At the PBEsol level, the Ti-Pt-Pd compound TiPtPd2 [Cmcm, #63] shows a formation enthalpy of -0.76 eV atom⁻¹.
In the lab, CuSeO3 (phase not stated) shows a formation enthalpy of -386.9 kJ/mol (single crystal, 298.15 K, solution calorimetry). At the MACE-MPA-0 (machine-learned potential) level, CuSeO3 [P21/m, #11] shows a formation enthalpy of -0.63 eV atom⁻¹.
According to PBEsol, Zr3NiO (zirconium nickel oxide) [Cmcm, #63] has a formation enthalpy of -1.38 eV atom⁻¹.
At the HSE06 level, the Mg-Zr-Cu compound Mg2ZrCu [P4/mmm, #123] (remark: doubtful: it includes the strain energy of another functional's geometry) shows a formation enthalpy of 0.02 eV atom⁻¹.
According to HSE06, MgLi2SnTe4 (magnesium lithium tin telluride) [I-4, #82] has a formation enthalpy of -0.79 eV atom⁻¹.
According to WC, In4AsP3 [Cm] (remark: doubtful: it includes the strain energy of another functional's geometry) has a formation enthalpy of -0.20 eV atom⁻¹.
According to PBEsol+D3(BJ), MgZnCd2Te3Se [Cm, #8] (remark: doubtful: it includes the strain energy of another functional's geometry) has a formation enthalpy of -0.44 eV atom⁻¹.
According to PBEsol, ScW2B6 (scandium tungsten boride) [P6/mmm, #191] has a formation enthalpy of -0.53 eV atom⁻¹.
According to r2SCAN, the Ta-Ni-Al compound Ta2NiAl3 [R-3m, #166] has a formation enthalpy of -0.52 eV atom⁻¹.
According to SCAN, the Li-Y-Au-In compound LiYAuIn [F-43m, #216] has a formation enthalpy of -0.89 eV atom⁻¹.
At the optPBE-vdW level, the Mg-Cu-Ni-In compound Mg3CuNi2In3 [P-62m, #189] shows a formation enthalpy of -0.11 eV atom⁻¹.
According to OFR2, SrLuCuSe3 [Cmcm] (remark: doubtful: it includes the strain energy of another functional's geometry) has a formation enthalpy of -1.63 eV atom⁻¹.
According to AM05, the Sr-Pd compound Sr2Pd [I4/mmm, #139] has a formation enthalpy of -0.32 eV atom⁻¹.
At the PBEsol+D3(BJ) level, Cu4SiGeS4Te2 [Cm, #8] (remark: doubtful: it includes the strain energy of another functional's geometry) shows a formation enthalpy of -0.28 eV atom⁻¹.
According to r2SCAN, Sr2ZnN2 (strontium zinc nitride) [C2/m, #12] has a formation enthalpy of -0.61 eV atom⁻¹.
According to vdW-DF-C09, Y2Si3N6 [C2/m, #12] has a formation enthalpy of -1.45 eV atom⁻¹.
According to HSE06, MgGa2SnAs4 (magnesium gallium tin arsenide) [I-42m, #121] has a formation enthalpy of -0.41 eV atom⁻¹.
According to PET-MAD-S 1.6 (machine-learned potential), the Ca-Y-Pt compound CaYPt2 [P4/mmm, #123] has a formation enthalpy of -1.16 eV atom⁻¹.
According to PET-OMat-S (machine-learned potential), Mn4Ru2Al3Ga3 [I4/mmm] has a formation enthalpy of -0.27 eV atom⁻¹.
According to LDA, Ti4N5 (titanium nitride) [I4/m, #87] has a formation enthalpy of -1.99 eV atom⁻¹.
At the rev-vdW-DF2 level, Hf2TaN3 [Immm] (remark: doubtful: it includes the strain energy of another functional's geometry) shows a formation enthalpy of -1.67 eV atom⁻¹.
At the LDA level, PbCdSnS3 (lead cadmium tin sulfide) [P3m1, #156] shows a formation enthalpy of -0.57 eV atom⁻¹.
In the lab, PdCu (Pm-3m) shows a formation enthalpy of -25.3 kJ/mol. At the HSE06 level, the Pd-Cu compound PdCu [R-3m, #166] (remark: doubtful: it includes the strain energy of another functional's geometry) shows a formation enthalpy of -0.17 eV atom⁻¹.
According to LDA, the Sr-Zn-Al compound Sr2ZnAl7 [P-4m2, #115] has a formation enthalpy of -0.26 eV atom⁻¹.
According to PET-OMat-S (machine-learned potential), CsAgBr2 (cesium silver bromide) [R-3m, #166] has a formation enthalpy of -1.11 eV atom⁻¹.
According to PBEsol, Na2InAlS4 [I-4] has a formation enthalpy of -1.05 eV atom⁻¹.
At the MACE-MPA-0 (machine-learned potential) level, MgCuO2 [P4/mmm] shows a formation enthalpy of -1.50 eV atom⁻¹.
At the r2SCAN level, the Lu-Al compound LuAl [Pm-3m, #221] shows a formation enthalpy of -0.43 eV atom⁻¹.
At the PET-OMat-S (machine-learned potential) level, GaAl2As2P [Cm, #8] shows a formation enthalpy of -0.47 eV atom⁻¹.
At the PBEsol level, Ba2CaWO6 (barium calcium tungsten oxide) [C2/m, #12] shows a formation enthalpy of -2.90 eV atom⁻¹.
At the AM05 level, SrCu2GeS3Se [P1, #1] (remark: doubtful: it includes the strain energy of another functional's geometry) shows a formation enthalpy of -0.70 eV atom⁻¹.
At the vdW-DF2 level, VMo2S5Se [P3m1, #156] shows a formation enthalpy of -0.88 eV atom⁻¹.